(CH7N4)2(C3H2N8) (P21): theory against experiment

### Volume
| source | value | notes |
|---|---|---|
| lab | 8.89 Å³/atom | 153 K, diffraction |
| r2SCAN meta-GGA | 8.97 Å³/atom | calculated |